At the HSE06 hybrid DFT level, the (001) surface of Ti3Zn2N [P4132] (10.1 Å film) shows a work function of 3.70 eV.

According to DFT (PBEsol), a (001)-oriented film of CoTi2 (roughly 10 Å in thickness, a {100} face of the cubic parent, outermost titanium substituted with zirconium) has an avg. NN distance rNN of 2.589 Å, a thickness t measured between outermost atomic centres of 8.090 Å and a distance from a substituted site to the nearest host atom in the film of 2.696 Å.

According to DFT (PBEsol), a neutral vacancy on the Bi sublattice (4-fold site) in trigonal Bi4Mg5Sr [P-3m1] (supercell size: 40 atoms, reference: pure elements) has a defect formation energy of 2.50 eV.

According to r²SCAN+D3(BJ), trigonal ScSiTe3 [P-31m] has a volume of 30.5 Å^3/atom.

According to PET-OMat-S (machine-learned potential), orthorhombic Ni2CoW3Ti6 [Cmmm] has a formation enthalpy of -0.20 eV per atom.

According to SevenNet-l3i5 (machine-learned potential), a neutral vacancy on the B sublattice in tetragonal Li2BF5 [I4_1/amd] (supercell size: 32 atoms, reference: pure elements) (remark: doubtful: the cell, or its vacuum, may be too small for this result) has a defect formation energy of 13.46 eV.

At the MACE-MPA-0 (machine-learned potential) level, hexagonal Sn2Ta [P6_222] shows a volume of 20.7 Å^3/atom. In experiments on Sn2Ta (Fddd), the volume is 22.04 Å³/atom (diffraction).

At the PET-OMAD-S (machine-learned potential) level, tetragonal NbTa2Si2 [P4/mbm] shows a volume of 15.5 Å^3/atom.

According to DFT (PBEsol), CuInTeS [Cc] has a calculated E_gap of 0.16 eV.

At the r2SCAN meta-GGA level, Ca4PdAu2Ag [R-3m] shows a density of states within about 0.4 eV of the Fermi energy of 0.530 states/eV per atom.

According to HSE06+D3, orthorhombic ordered In0.75Ga0.25Se0.75S0.25 [Pmc2_1] has a calculated E_gap of 1.46 eV.

According to rVV10, Ba-site W in EuGe2-type BaSi2 (1 of 9 replaced) (remark: doubtful: it includes the strain energy of another functional's geometry) has a ΔE_sub of 4.08 eV.

According to r2SCAN meta-GGA, monoclinic ordered Rb0.5Li0.5HBrCl [C2] has a volume of 25.3 Å^3/atom.

At the rVV10 level, a neutral Li interstitial in hexagonal Ge2Bi2Te5 [P-3m1] (36-atom cell) shows a calculated energy of the lowest unoccupied state relative to the highest occupied state of 0.000 eV.

At the r2SCAN meta-GGA level, willemite-type Zn2GeO4 shows a volume of 13.3 Å^3/atom. In the lab, Zn2GeO4 (R-3) shows a volume of 13.41 Å³/atom (diffraction).

According to PBEsol0, LiAl2In3S4Se4 [P-4] has a calculated E_gap of 3.06 eV.